DFT results

At the DFT-LDA level, a (112̄0)-oriented surface of gallium aluminum oxide (GaAlO₃) (R3c) (thickness t = 4.9 Å) (remark: doubtful: it includes the strain energy of another functional's geometry) shows a surface energy of 2.13 J/m2.
According to PBE+D4, an atomically thin sheet of ordered Bi₂Se₁.₅Te₁.₅ (P2/m) (2-layer-thick film) has an electron affinity of 4.70 eV.
When GaAs (F-43m) is measured, the band gap is 1.43 eV (bulk). According to r²SCAN, wurtzite GaAs (P6₃mc) has a calculated smallest direct gap of 0.587 eV.
At the GGA-PBE level, HfGeZrTiO₈ (P2) shows a shear modulus (Hill average) of 48.70 GPa, a Young's modulus (Hill average) of 133.7 GPa, a highest zone-centre vibration of the computed cell of 794.5 cm⁻¹, a Poisson's ratio (Hill average) of 0.373, a longitudinal speed of sound in a polycrystal of 6.553 km/s and a transverse speed of sound in a polycrystal of 2.952 km/s.
At the PET-MAD-S 1.6 (machine-learned potential) level, Se_As (next to 2 Cd and 2 Sb) in Cd₂SbTaAs₄ (Pmm2) (site fraction 1/16) shows a substitution energy of -0.81 eV.
According to PBE+D3, neutral V_Al (site 2 of 2) in gallium aluminum antimonide (GaAl₂Sb₃) (P3m1) (supercell size: 24 atoms, reference: pure elements) (remark: doubtful: it includes the strain energy of another functional's geometry) has a formation energy of 2.14 eV.
At the GGA-PBE level, Sr_K in cubic KMnF₃ (site fraction 1/8) (remark: doubtful) shows a net spin moment of the cell of 0.002 μB and a largest spin moment on one atom of 4.825 μB.
At the PET-OMat-S+D3(BJ) (machine-learned potential) level, InGaSeTe (Cm) shows a bulk modulus of 26 GPa.
According to DFT-LDA, the (110) surface of HfZrC2 (P4/mmm) (6.9 Å film) has a work function of 4.12 eV.
At the GGA-PBEsol level, neutral V_In (next to 4 P) in In₂AlP₂Sb (Imm2) (periodic cell with 30 atoms) (remark: doubtful: the moment doesn't fit the electron count, so bands are partly filled on this k-mesh) shows a net spin moment of the cell of 0.597 μB and a largest spin moment on one atom of 0.047 μB.
At the optB88-vdW level, Bi_Te in WMoS₃Te (P3m1) (site fraction 1/4) (remark: doubtful: it includes the strain energy of another functional's geometry) shows a substitution energy of 1.31 eV.
When Y2Si2O7 (C2/m) is measured, the volume is 12.92 Å³/atom (280 K, diffraction). According to optB88-vdW, beta-Y2Si2O7 (C2/m) has a volume of 13.2 Å³/atom.
At the DFT-LDA level, the (001) surface of Sr2CuO4 (I4/mmm) (12.1 Å film) (remark: doubtful) shows a surface energy of 0.72 J/m2.
According to DFT-LDA, orthorhombic NiGe (Pnma) has a density of states within about 0.2 eV of the Fermi level of 0.301 states/eV per atom.
At the GGA-PBEsol level, a (101̄0)-oriented surface of Ti₃CN₂ (P3̄m1) (thickness t = 5.2 Å) shows a work function of 3.81 eV.
At the GGA-PBEsol level, Bi_Sn in intermetallic CeCoSn (P4/nmm) (dopant: Bi, 12.5%) shows a net spin moment of the cell of 9.121 μB and a largest spin moment on one atom of 0.987 μB.
According to GGA-PBE, ordered Si₀.₅Ge₀.₂₅Sn₀.₂₅ (P3m1) has a density of states within about 0.4 eV of the Fermi level of 0.128 states/eV per atom.
According to r²SCAN, a (010)-oriented surface of hafnium tantalum niobium carbide (HfTaNbC₃) (Imm2) (thickness t = 6.7 Å) has a density of states within about 0.2 eV of the Fermi level of 0.237 states/eV per atom.
According to GGA-PBEsol, Cd2TiSnO6 (R3) has a hole mass (harmonic mean over directions) of 1.251 m_e and an energy of mixing from CdSnO3 and CdTiO3 in the R-3 structure of 26.93 meV/atom.
At the r²SCAN level, Ag4B3C (P-6m2) shows a volume of 13.1 Å³/atom.
According to r²SCAN, N_O (site 2 of 3) in Cs₂Al₂As₂O₇ (C2) (site fraction 1/14) has a net spin moment of the cell of 1 μB and a largest spin moment on one atom of 0.565 μB.
According to r²SCAN, neutral V_Si (site 3 of 9) in ordered Sn₀.₁Si₀.₉ (Cm) (periodic cell with 30 atoms) has a mean outward shift of the defect site's first shell of neighbours of -0.581 Å and a largest shift of a host atom of 2.177 Å.
According to SevenNet-0+D3(BJ) (machine-learned potential), a neutral Al interstitial in Mg3GaAlO6 (R3m) (44-atom cell, from the pure elements) has a formation energy of 1.61 eV.
At the MACE-MPA-0 (machine-learned potential) level, MnCdV2O7 (C2) shows a shear modulus (Hill average) of 27.60 GPa, a Young's modulus (Hill average) of 75.15 GPa, a highest zone-centre vibration of the computed cell of 877.6 cm⁻¹, an energy of mixing from Mn2V2O7 and Cd2V2O7 in the C2/m structure of -0.122 meV/atom, a Poisson's ratio (Hill average) of 0.361 and a longitudinal speed of sound in a polycrystal of 5.605 km/s.
According to PBEsol+U, Cl_O (site 4 of 8) in NiS₂O₈ (R3) (site fraction 1/24) has a net spin moment of the cell of 1 μB and a largest spin moment on one atom of 1.407 μB.
According to GGA-PBE, a (111)-oriented surface of fluorite-type NiSi₂ (thickness t = 18.7 Å) (remark: doubtful: it includes the strain energy of another functional's geometry) has a surface energy of 1.01 J/m2.
According to GGA-PBEsol, the (11-20) surface of Cs2NaBr3 (P-3m1) (7.1 Å film) has a surface energy of 0.16 J/m2.
According to GGA-PBEsol, neutral V_O (5-fold site) in mercury barium copper oxide (HgBa₂CuO₄) (P4/mmm) (periodic cell with 32 atoms) has a density of states within about 0.4 eV of the Fermi level of 0.114 states/eV per atom.
At the DFT-LDA level, a (101̄0)-oriented surface of aluminum gallium nitride (Al₅GaN₆) (P31m) (thickness t = 14.1 Å) shows an ionization potential of 6.12 eV.
According to r2SCAN+D4, Sb₂Te₃ (Pnma) has a calculated smallest direct gap of 0.570 eV.
According to PBE+U, neutral Fᵢ in half-Heusler TiCoSb (F4̄3m) (periodic cell with 24 atoms) has a net spin moment of the cell of 1 μB and a largest spin moment on one atom of 1.010 μB.
According to r²SCAN, Bi substituting for Ru in RuO2 (P42/mnm) (25% Bi) (remark: doubtful) has a mean distance from the doped site to its 6 nearest neighbours of 2.180 Å.